First-principles data

Calculations on As1 O8 Sb1 Sc1 Y1 (I-4m2) with HSE yield a cell volume per atom of 13.0 Å³/atom. Calculations on Mo5 Ti1 (Cmmm) with r²SCAN yield a wavenumber of the lowest-lying optical phonon at the Brillouin zone centre (negative if imaginary) of 145.4 cm^-1. With r²SCAN, we obtain for La4 N2 S3 (C2/c) (-1.5% strain applied along the [010] axis) a wavenumber of the lowest-lying optical phonon at the Brillouin zone centre (negative if imaginary) of 66.72 cm^-1, an orientationally averaged electronic relative permittivity εr,∞ of 6.327 and an orientationally averaged refractive index in the long-wavelength limit of 2.515. Calculations on Na1 O2 Ta1 (P63/mmc) with r2SCAN+D3(BJ) yield a static dielectric constant κ of 10.0. Calculations on Sr2AuSb (Fm-3m) with PET-OMAD-S (machine-learned potential) yield a formation enthalpy of -0.91 eV/atom. Calculations on rutile GeO2 (P42/mnm) ([001]–[110] shear strain: +4.5%) with r2SCAN+D3(BJ) yield a static dielectric constant κ of 12.8. Experiment gives unstrained GeO2 (P42/mnm) a static permittivity of 14.5 (single crystal, in the basal plane, infrared reflectance). With PET-OMAD-S (machine-learned potential), we obtain for rock-salt YN (Fm-3m) (-3% strain applied along the [001] axis) a wavenumber of the lowest-lying optical phonon at the Brillouin zone centre (negative if imaginary) of 188.6 cm^-1. With PET-OMat-S (machine-learned potential), we obtain for Sc2GeTe (P63/mmc) a cell volume per atom of 23.5 Å³/atom. With GAM, we obtain for Sr2Ag3In (Cm) an electronic DOS in a window of about ±0.4 eV centered on the Fermi energy of 0.569 states/eV per atom. With r2SCAN+SOC, we obtain for Ag2 Hg1 Sb1 Te4 (I-42m) a cell volume per atom of 34.7 Å³/atom. With GGA-PBEsol, we obtain for TiCr5 (C2/m) an electronic DOS in a window of about ±0.2 eV centered on the Fermi energy of 0.645 states/eV per atom. With GGA-PBEsol, we obtain for B4 Co3 Ir3 Sc2 (Cmmm) a K0 of 256 GPa. With r²SCAN, we obtain for Ca2Ag3 (P-3m1) a formation enthalpy of -0.13 eV/atom. Calculations on Ag1 Al2 Cu1 Se4 (I-4) with GGA-PBEsol yield a K0 of 68 GPa. Calculations on Hf4 Rh1 Zn1 (P4/mmm) with GGA-PBEsol yield a cell volume per atom of 18.6 Å³/atom. With PET-OMAD-S (machine-learned potential), we obtain for ZrGa (P4/mmm) a cell volume per atom of 18.1 Å³/atom. Measurements on ZrGa (I41/amd) find a volume of 19.20 Å³/atom (diffraction).